DFT results

AlB₃P₂As₂ in Cmm2, orthorhombic was studied in PET-MAD-S 1.6 (machine-learned potential), where its volume equals 14.8 Å3/atom.
Within DFT-PBEsol, LiSeSbS in Pm, monoclinic is found to have a volume of 22.0 Å3/atom.
Within DFT-r2SCAN, TiCu₂Al₃ in P4/mmm, tetragonal is found to have a volume of 13.9 Å3/atom.
Within DFT-HSE06, NaLi₃Be₂TeS₃ in Cm, monoclinic is found to have a volume of 18.4 Å3/atom.
NaF in I4/mmm was studied in DFT (LDA), where its volume equals 16.3 Å3/atom. In experiments on NaF (Fm-3m), the volume is 12.44 Å³/atom (303 K, diffraction).
Within DFT-PBEsol, MgGeO₃ in C2/m, monoclinic is found to have a volume of 10.9 Å3/atom. As measured, MgGeO3 (C2/c) has a volume of 10.88 Å³/atom (293 K, diffraction).
VNIBr3 in P-1 was studied in DFT (LDA), where its volume equals 26.6 Å3/atom.
CsCoO₂ in P4/nmm, tetragonal was studied in DFT-r2SCAN (remark: not the ground state), where its volume equals 17.4 Å3/atom.
Within PET-MAD-S 1.6 (machine-learned potential), Ba₂NH in P3̄m1, trigonal is found to have a volume of 23.2 Å3/atom. Measurements on Ba2NH (R-3m) find a volume of 23.97 Å³/atom (293 K, diffraction).
Within HSEsol, MgZn5O6 in P-3m1 (at 12 GPa) is found to have a volume of 9.0 Å3/atom.
PbSe in P3m1, trigonal was studied in rVV10, where its volume equals 31.9 Å3/atom. Experiment gives PbSe (Fm-3m) a volume of 28.67 Å³/atom (298 K, diffraction).
Mn₃Rh in Pm3̄m, cubic was studied in rSCAN (remark: doubtful: a missing or small moment may come from starting with too little spin, or none), where its volume equals 11.3 Å3/atom.
Within HSE06+D3(BJ), BiSAt in P2₁/m, monoclinic is found to have a volume of 33.6 Å3/atom.
Within HISS, Zr2Co2NiIr in C2/m is found to have a volume of 14.2 Å3/atom.
Within DFT-PBEsol, half-Heusler AuCaBi is found to have a volume of 26.7 Å3/atom. Experiment gives AuCaBi (F-43m) a volume of 26.80 Å³/atom (diffraction).
Within BEEF-vdW, Ag₂CS₃ in P2₁/m, monoclinic is found to have a volume of 23.1 Å3/atom.
Within PET-OMAD-S (machine-learned potential), Hf₂PdN in R3m, rhombohedral is found to have a volume of 14.8 Å3/atom.
SrMo₂SiGeC in P4mm, tetragonal was studied in MACE-MPA-0 (machine-learned potential), where its volume equals 17.0 Å3/atom.
AcRhH6 in R-3m (-3% biaxial strain in the (0001) plane) was studied in PBEsol+SOC, where its volume equals 9.3 Å3/atom.
Within PBEsol+D3(BJ), CuGaI4 in I-4 (at 2 GPa) is found to have a volume of 29.7 Å3/atom. In the lab, CuGaI4 (I-4) at ambient pressure shows a volume of 35.91 Å³/atom (diffraction).
Within DFT-PBEsol, LiPbNO in R3m, rhombohedral is found to have a volume of 14.5 Å3/atom.
Within DFT-HSE06, Ti2IrCo5 in Amm2 is found to have a volume of 11.6 Å3/atom.
Within HSEsol, HfTa₂C₂ in Immm, orthorhombic is found to have a volume of 13.4 Å3/atom.
SrYAl₄ in F4̄3m, cubic ((110) biaxial strain, ε = +0.5%) was studied in HSE12s+SOC, where its volume equals 22.0 Å3/atom.
Ga5P4Sb in R3m (at 4.5 GPa) was studied in DFT-PBEsol, where its volume equals 20.5 Å3/atom.
Au₅SiP in P4/mmm, tetragonal was studied in PET-OMat-S (machine-learned potential), where its volume equals 18.1 Å3/atom.
Within r2SCAN+SOC, Ga₂Al₃N₃P₂ in R3m, rhombohedral is found to have a volume of 14.2 Å3/atom.
HgTe in F-43m (+2% uniaxial strain along [111]) was studied in HSEsol, where its volume equals 34.4 Å3/atom. Measurements on unstrained HgTe (F-43m) find a volume of 33.50 Å³/atom (diffraction).
SrCO₃ in Imm2, orthorhombic was studied in DFT-PBEsol, where its volume equals 13.5 Å3/atom. Experiment gives SrCO3 (Pnma) a volume of 12.76 Å³/atom (diffraction).
Within HISS, Sc₂PdAu₃ in P4mm, tetragonal is found to have a volume of 18.0 Å3/atom.
Within DFT-PBEsol, ordered NiSe₀.₂₅Te₀.₇₅ in R3m, rhombohedral is found to have a volume of 20.9 Å3/atom.
CuSnBi in P6₃mc, hexagonal (under an applied pressure of 1 GPa) was studied in PET-MAD-S 1.6 (machine-learned potential), where its volume equals 24.0 Å3/atom.